Calculations on L12 VPt3 (+1.5% uniaxial deformation along [001]) with HISS yield a volume per atom of 14.9 A^3/atom. As measured, unstrained VPt3 (Pm-3m) has a volume of 14.49 Å³/atom (diffraction). Calculations on W2SO5 (space group P4mm) (+0.5% biaxial strain in the (110) plane) with r2SCAN yield a volume per atom of 18.2 A^3/atom. With r2SCAN, we obtain for KRbTl2O2 (space group Cm, monoclinic) ((010) plane strained biaxially by -0.8%) a volume per atom of 24.4 A^3/atom. With PET-MAD-S 1.6 (machine-learned potential), we obtain for Zn2SeTe (space group P3m1, trigonal) (P = 0.5 GPa) a volume per atom of 25.4 A^3/atom.